NbN in Fm-3m by GGA-PBE -> electronic density of states near the Fermi level (within about 0.2 eV) 0.501 states/eV per atom, isotropic shear modulus μ (Hill approximation) 124.5 GPa, E_Hill 329.3 GPa, elastic stiffness coefficient c11 644.9 GPa, elastic stiffness coefficient c12 141.5 GPa, elastic stiffness coefficient c44 74.42 GPa; vs experiment: shear modulus 165 GPa (Voigt average of elastic constants measured by neutron scattering), Young's modulus 400 GPa (sound velocity), C11 608 GPa (295 K, neutron scattering), C12 134 GPa (295 K, neutron scattering), C44 117 GPa (295 K, neutron scattering)
LuCo3B2 in P6/mmm, on the lattice of ScCo3B2 by GGA-PBE -> electronic density of states near the Fermi level (within about 0.2 eV) 0.548 states/eV per atom, largest local spin magnetic moment μ_spin 0.000 μ_B
AgAl intermetallic in Pmmn by r²SCAN -> electronic density of states near the Fermi level (within about 0.2 eV) 0.208 states/eV per atom, avg. Fermi velocity vF 9.974 10⁵ m/s
Ta6AuPd intermetallic in Pm-3 by GGA-PBEsol -> electronic density of states near the Fermi level (within about 0.2 eV) 1.198 states/eV per atom
FeB-type HfSi by GGA-PBE -> electronic density of states near the Fermi level (within about 0.2 eV) 0.232 states/eV per atom
FeCo3 intermetallic in P4/mmm, +2% (100) biaxial strain by GGA-PBE -> electronic density of states near the Fermi level (within about 0.2 eV) 1.065 states/eV per atom, avg. Fermi velocity vF 3.027 10⁵ m/s, spin polarization near the Fermi level -68.17 %, largest local spin magnetic moment μ_spin 2.637 μ_B, average in-plane stress (tensile positive) 6.915 GPa
VTaC2 in P4/mmm by PW91 -> electronic density of states near the Fermi level (within about 0.2 eV) 0.512 states/eV per atom, avg. Fermi velocity vF 5.147 10⁵ m/s, isotropic shear modulus μ (Hill approximation) 218.4 GPa, E_Hill 531.5 GPa, elastic stiffness coefficient c11 602.8 GPa, elastic stiffness coefficient c12 213.6 GPa
ZrCo2Sn in Fm-3m, on the lattice of TiCo2Sn by LDA (remark: doubtful: the smearing may have much effect on the result) -> electronic density of states near the Fermi level (within about 0.2 eV) 1.045 states/eV per atom, avg. Fermi velocity vF 2.140 10⁵ m/s, spin polarization near the Fermi level -22.33 %, largest local spin magnetic moment μ_spin 0.486 μ_B
B2 ErZn by GGA-PBE -> electronic density of states near the Fermi level (within about 0.2 eV) 7.968 states/eV per atom, avg. Fermi velocity vF 0.468 10⁵ m/s, spin polarization near the Fermi level -92.27 %, largest local spin magnetic moment μ_spin 2.404 μ_B
Ti3Sn intermetallic in Pm-3m, uniaxial strain ε = +0.75% along [001] by GGA-PBEsol -> electronic density of states near the Fermi level (within about 0.2 eV) 1.361 states/eV per atom, avg. Fermi velocity vF 1.936 10⁵ m/s, strain energy 0.036 meV atom⁻¹, tension-positive uniaxial stress 0.153 GPa
Ru3NiGeSi3 in Pm by LDA -> electronic density of states near the Fermi level (within about 0.2 eV) 0.399 states/eV per atom
CNTaZr in P3m1, uniaxial strain ε = +2.4% along [1-100] by r²SCAN+D3(BJ)-ATM -> electronic density of states near the Fermi level (within about 0.2 eV) 0.676 states/eV per atom, avg. Fermi velocity vF 2.951 10⁵ m/s, strain energy 8.515 meV atom⁻¹, tension-positive uniaxial stress 9.809 GPa